α-quartz germanium oxide (#152) by HSEsol => calculated smallest direct gap 5.293 eV [lab value: band gap = 6.6 eV (hexagonal, quartz type)]
HfSSe, sheet, +1% biaxial strain in its plane by r2SCAN => calculated smallest direct gap 1.337 eV
Ga3InO6 (#8), P = 7.5 GPa by PBEsol+D3 => calculated smallest direct gap 1.974 eV [lab value: In0.5Ga1.5O3 (alloy, monoclinic beta-Ga2O3 type (dominant), C2/m): band gap = 4.55 eV (film)]
Al4PAs3 (Amm2), on the lattice of Ga4PAs3 by HSEsol => calculated smallest direct gap 2.065 eV